Simulation summary

ZnMgSSe (P3m1) by MS2 → calculated bandgap energy 1.95 eV
rutile TiO2 (P42/mnm), +1.5% biaxial strain in the (001) plane by DFT-PBE → calculated smallest valence-to-conduction band gap at the same k-point 1.868 eV; vs experimental value: unstrained TiO2 (rutile, P42/mnm): smallest direct gap 3.2 eV
Al2Sc5N7 (C2/m) by DFT-PBEsol (remark: doubtful: the gap is so narrow that the bands may be inverted) → CBM effective mass 0.26 mₑ
Pd4Co2Si3 (Amm2), spins ferromagnetic by DFT-PBEsol → a 3.582 angstrom, b 10.32 angstrom, lattice parameter c 6.243 angstrom, D_calc 9.032 g/cm³, average nearest-neighbor distance ⟨d_NN⟩ 2.339 angstrom
Zn2Cs2Sb2SeS5 (Cm) by PBE+D3(BJ) (remark: doubtful: it includes the strain energy of another functional's geometry) → formation energy from the elements -0.77 eV atom⁻¹
KH2PO3Te (Cm), -1.2% uniaxial strain along [010] by PET-MAD-S 1.6 (machine-learned potential) → strain energy 0.306 meV atom⁻¹, stress along the uniaxial loading direction (positive for tension) -0.481 GPa
AlAsO4 (P3221), on the lattice of AlPO4 by DFT-HSE06 → calculated smallest valence-to-conduction band gap at the same k-point 5.855 eV
InGaSe2 (P4/mmm), +4.5% biaxial strain in the (001) plane by SCAN → V/N 24.0 Å³/atom
Cu2Na2TeO6 (C2/m) by SevenNet-0 (machine-learned potential) → V/N 12.9 Å³/atom; vs experimental value: volume 12.23 Å³/atom (200 K, diffraction)
W2TaO8 (Amm2), -0.8% uniaxial strain along [010] by DFT-PBEsol → maximum first-shell O–neighbour separation r_max 2.089 angstrom, average lateral strain 0.161 %
Rh2CeP2 (P4/nmm) by DFT-PBE → density of states N(E) averaged over approximately E_F ± 0.2 eV 0.851 states/eV per atom
Ni2LuGe2 (I4/mmm) by DFT-PBE → frequency of the lowest Γ-point optical mode (negative values denote imaginary frequencies) 68.98 cm⁻¹
Ni2GeSi (P21), -1.6% biaxial strain in the (001) plane by DFT-PBEsol → calculated bandgap energy 0.00 eV
4H-SiC, started as P63mc (form 2) by DFT-r2SCAN → formation energy from the elements -0.36 eV atom⁻¹; vs experimental value: formation enthalpy -66.6 kJ/mol (4H)
Rb2BiPb3 (R-3m) by r2SCAN+rVV10 (remark: doubtful) → density of states N(E) averaged over approximately E_F ± 0.2 eV 0.494 states/eV per atom
Cd2SnGeO6 (R3), +2.4% biaxial strain in the (0001) plane, other dimensions held by HSE06@PBE → calculated smallest valence-to-conduction band gap at the same k-point 2.311 eV